DFT results

ferroelectric NaNO2 by PBE (remark: without LO-TO splitting) -> highest Γ-point phonon frequency 1314 cm^-1; vs measured: highest zone-centre phonon 1320 cm⁻¹ (ferroelectric, 298 K, nu1 internal mode, A1; only TO frequencies listed)
kyawthuite (BiSbO4) by RPBE (remark: without LO-TO splitting) -> highest Γ-point phonon frequency 691 cm^-1; vs measured: highest zone-centre phonon 783 cm⁻¹ (powder, Raman)
beta-CrK2O4 by PET-OMat, harmonic, on a structure that the potential relaxed and DFT didn't (remark: without LO-TO splitting) -> highest Γ-point phonon frequency 930 cm^-1
double perovskite FeNaCs2Cl6 by RPBE (remark: without LO-TO splitting) -> highest Γ-point phonon frequency 248 cm^-1; vs measured: highest zone-centre phonon 299.7 cm⁻¹ (single crystal, 110 K, polarised Raman scattering)
FeGdO3 (Pnma, No. 62) by BLYP (remark: without LO-TO splitting) -> highest Γ-point phonon frequency 517 cm^-1; vs measured: highest zone-centre phonon 640.5 cm⁻¹ (powder, 80 K, Raman)
rutile SnO2 (P4_2/mnm, No. 136) by HSE06+D3 (remark: without LO-TO splitting) -> highest Γ-point phonon frequency 797 cm^-1; vs measured: highest zone-centre phonon 781 cm⁻¹ (Raman)
cubic CdF2 by LDA (remark: without LO-TO splitting) -> highest Γ-point phonon frequency 319 cm^-1; vs measured: highest zone-centre phonon 315 cm⁻¹ (300 K, Raman scattering)
alpha-MoO3 by revPBE+D3 (remark: D3 may have made this false; without LO-TO splitting) -> highest Γ-point phonon frequency 1031 cm^-1; vs measured: highest zone-centre phonon 996 cm⁻¹ (298 K, b_u Mo-O stretch, infrared)
wulfenite (MoPbO4) by MS2 (remark: without LO-TO splitting) -> highest Γ-point phonon frequency 875 cm^-1; vs measured: highest zone-centre phonon 876 cm⁻¹ (tetragonal wulfenite, powder, Raman spectroscopy)
LiV3O8 (P21/m) by PET-MAD, harmonic, on a structure that the potential relaxed and DFT didn't (remark: without LO-TO splitting) -> highest Γ-point phonon frequency 1023 cm^-1
Cs2AgBiBr6 (Fm-3m) by revPBE+D3 (remark: without LO-TO splitting) -> highest Γ-point phonon frequency 171 cm^-1; vs measured: highest zone-centre phonon 175 cm⁻¹ (single crystal, Raman spectroscopy at 532 nm)
ZrRb2F6 (P-3m1, No. 164) by r2SCAN, harmonic (remark: without LO-TO splitting) -> highest Γ-point phonon frequency 577 cm^-1
scheelite-type BaWO4 (I41/a) by r2SCANh (remark: without LO-TO splitting) -> highest Γ-point phonon frequency 955 cm^-1; vs measured: highest zone-centre phonon 926 cm⁻¹ (scheelite, single crystal, 300 K, Raman scattering)
SnZnCu2Se4 (I-42m, No. 121) by rVV10 (remark: without LO-TO splitting) -> highest Γ-point phonon frequency 208 cm^-1; vs measured: SnZnCu2Se4 (I-4): highest zone-centre phonon 236 cm⁻¹ (powder, Raman)
GaN by r2SCANh (remark: without LO-TO splitting) -> highest Γ-point phonon frequency 711 cm^-1; vs measured: highest zone-centre phonon 692 cm⁻¹ (300 K, inelastic x-ray scattering)
KF (Fm-3m, No. 225) by MS2 (remark: without LO-TO splitting) -> highest Γ-point phonon frequency 184 cm^-1; vs measured: highest zone-centre phonon 185.8 cm⁻¹